{"compound": "rhombohedral thorium nitride Th3N4", "space_group": "R-3m, No. 166", "experimental value": "band gap 1.7 eV", "method": "vdW-DF3-opt2", "computed VBM–CBM gap [eV]": 1.4}
{"compound": "monoclinic cobalt phosphide CoP2", "space_group": "P21/c, No. 14", "system": "r²SCAN-relaxed geometry", "experimental value": "band gap 0.34 eV (powder, temperature dependence of resistivity)", "method": "PBEsol with ACBN0's U's", "computed VBM–CBM gap [eV]": 0.3}
{"compound": "monoclinic KYbW2O8", "method": "r2SCANh", "computed VBM–CBM gap [eV]": 3.3}
{"compound": "monoclinic osmium germanide OsGe2", "space_group": "C2/m, No. 12", "method": "r2SCAN0", "computed VBM–CBM gap [eV]": 0.9}
{"compound": "monoclinic Li2WO3(TeO3)", "space_group": "P21/c, No. 14", "system": "r²SCAN-relaxed geometry", "method": "CAM-B3LYP", "computed VBM–CBM gap [eV]": 8.0}
{"compound": "Fe2BP3O12", "space_group": "P63/m", "system": "on the r2SCAN+U structure", "method": "CAM-B3LYP", "computed VBM–CBM gap [eV]": 7.3}
{"compound": "orthorhombic Cr2SiO4", "space_group": "Fddd, No. 70", "method": "r2SCAN", "computed VBM–CBM gap [eV]": 2.4}
{"compound": "monoclinic barium gallium selenide BaGa4Se7", "space_group": "Pc, No. 7", "system": "r2SCAN+rVV10 optimized structure", "experimental value": "band gap 2.64 eV", "method": "G₀W₀@HSE06", "computed VBM–CBM gap [eV]": 3.2}
{"compound": "BiCu3O2(SeO3)2Cl francisite", "method": "PBE0", "computed VBM–CBM gap [eV]": 4.0}
{"compound": "chalcopyrite AgAlTe2", "experimental value": "band gap 2.27 eV (chalcopyrite, direct)", "method": "r2SCAN", "computed VBM–CBM gap [eV]": 1.7}
{"compound": "chalcopyrite CdGeP2", "space_group": "I-42d", "system": "on the r2SCAN structure", "experimental value": "band gap 1.8 eV", "method": "r2SCANh", "computed VBM–CBM gap [eV]": 1.7}
{"compound": "B20 RuGe", "experimental value": "band gap 0.15 eV (B20 cubic, ceramic, electrical resistivity)", "method": "HSEsol", "computed VBM–CBM gap [eV]": 0.6}